Within DFT (LDA), NaPF6 in Fm-3m (remark: doubtful) is found to have a hole effective mass (harmonic mean over directions) of 4.925 mₑ. LaRu2Ge2 in I4/mmm (+2% biaxial strain in the (110) plane) was studied in DFT-PBE, where its density of states within about 0.2 eV of the Fermi energy equals 0.483 states/eV per atom, its elastic strain energy equals 10.29 meV atom⁻¹ and its mean in-plane stress (negative in compression) equals 4.061 GPa. Within PW91, Mg4TeSeS2 in Cm, #8 (remark: doubtful) is found to have a hole effective mass (harmonic mean over directions) of 0.656 mₑ. Within DFT-PBE, MgMnB in P6222 is found to have a cell volume per atom of 12 Å3/atom. ZnSiN$_2$ in R3m (under an applied pressure of 5 GPa) was studied in PET-OMat-S (machine-learned potential), where its cell volume per atom equals 10 Å3/atom. Ga$_2$S$_2$Se in P$\bar{3}$m1 (under an applied pressure of 1.5 GPa) was studied in PBE+D3(BJ), where its computed E$_{gap}$ equals 0.0 eV. Cu$_2$CdO$_3$ in P3m1 was studied in MACE-MPA-0 (machine-learned potential), where its K$_0$ equals 109 GPa. Cu$_5$Ni in C2/m (+1% (001) biaxial strain) was studied in EAM (force field), where its cell volume per atom equals 12 Å3/atom. Within PET-OMat-S (machine-learned potential), CaGeP$_2$ in P3m1 is found to have a cell volume per atom of 27 Å3/atom. ψ-In$_2$Au$_3$ ((0001) biaxial strain, ε$_∥$ = +2%, ε$_⊥$ = 0) was studied in DFT-r2SCAN, where its computed E$_{gap}$ equals 0.0 eV. AgCdPO$_4$ in Cmcm (-0.5% (001) biaxial strain) was studied in DFT-PBEsol, where its hole effective mass (harmonic mean over directions) equals 1.473 mₑ, its elastic strain energy equals 0.408 meV atom⁻¹ and its mean in-plane stress (negative in compression) equals -0.810 GPa. Within DFT-PBE, Co3S4 in Fd-3m (+3.6% shear strain between [110] and [001]) is found to have an average nearest-neighbour interatomic distance of 2.164 angstrom, a shortest bond length from Co to its first coordination sphere of 2.123 angstrom and a d$_{max}$ from Co to its first coordination shell of 2.259 angstrom. Mo4Hf4CN7 in Amm2 (at 5 GPa) was studied in DFT-PBEsol, where its cell volume per atom equals 11 Å3/atom. Within DFT (LDA), InAlScYN$_4$ in Cm is found to have a cell volume per atom of 12 Å3/atom. Zr$_2$Ba$_2$Se$_3$Te$_3$ in P$\bar{6}$m2 was studied in DFT-PBE, where its E$_f$ equals -1.4 eV atom⁻¹. Sc2GaAlO6 in P-6m2 (-0.75% uniaxial strain along [1-100]) was studied in DFT-r2SCAN, where its average transverse strain equals 0.246 %. Within WC, rock salt TaC is found to have an E$_f$ of -0.7 eV atom⁻¹. Measurements on TaC (Fm-3m) find a formation enthalpy of -34.2 kcal/mol, or -0.742 eV/atom (NaCl type, 298 K). Within DFT-PBE, TiN ((110) biaxial strain, ε$_∥$ = +3%, ε$_⊥$ = 0) is found to have a density of states within about 0.2 eV of the Fermi energy of 0.466 states/eV per atom, a ⟨v$_F$⟩ of 6.477 10⁵ m/s, an elastic strain energy of 33.04 meV atom⁻¹ and a mean in-plane stress (negative in compression) of 17.45 GPa. GeSiN$_2$O in P2$_1$ was studied in DFT-PBE, where its shortest bond length from Si to its first coordination sphere equals 1.641 angstrom and its d$_{max}$ from Si to its first coordination shell equals 1.746 angstrom. HgMgS$_2$ in P$\bar{4}$m2 was studied in DFT-PBEsol, where its computed minimum direct energy gap equals 1.077 eV. In$_4$P$_2$AsSb in I$\bar{4}$2m was studied in GFN1-xTB (tight binding), where its cell volume per atom equals 29 Å3/atom. TiSi$_2$O$_6$ in C222 ((100) biaxial strain, ε$_∥$ = -2.25%, ε$_⊥$ = 0) was studied in RPBE+U, where its CBM effective mass equals 3.14 mₑ. wurtzite InAs in P6$_3$mc (-3% (0001) biaxial strain) was studied in DFT-PBE, where its cell volume per atom equals 28 Å3/atom. In experiments on unstrained InAs (F-43m), the volume is 27.79 Å³/atom (diffraction). Mg$_3$Se$_2$Te in P$\bar{3}$m1 was studied in HSEsol, where its computed minimum direct energy gap equals 2.073 eV. Within DFT (LDA), AlVO$_3$ in R3c (FM state) is found to have a cell volume per atom of 9 Å3/atom. Within DFT (LDA), Ge$_3$Sn in P3m1 is found to have a density of states within about 0.2 eV of the Fermi energy of 0.068 states/eV per atom. Within revPBE, ZnW$_6$SiSe$_6$ in P$\bar{6}$ (under an applied pressure of 3 GPa) is found to have a computed E$_{gap}$ of 0.0 eV. Within DFT-PBEsol, TiZrBa$_2$O$_6$ in P4mm (remark: without LO-TO splitting) is found to have an ω$_{max}$(Γ) of 747 cm-1. Within DFT-r2SCAN, AlInO$_3$ in R32 (+1.5% strain applied along the [0001] axis) is found to have a cell volume per atom of 11 Å3/atom. SnGeSi in Cm (+2.4% (100) biaxial strain) was studied in DFT-PBE, where its density of states within about 0.4 eV of the Fermi energy equals 0.141 states/eV per atom, its elastic strain energy equals 9.494 meV atom⁻¹ and its mean in-plane stress (negative in compression) equals 2.408 GPa. Within HSE06@PBE, a sheet of GaSbSeTe2 (remark: doubtful) is found to have an E$_{vac}$ − E$_{VBM}$ of 5.4 eV. SnK$_2$As$_2$ in Ibam was studied in HSE06@PBE, where its computed E$_{gap}$ equals 1.5 eV.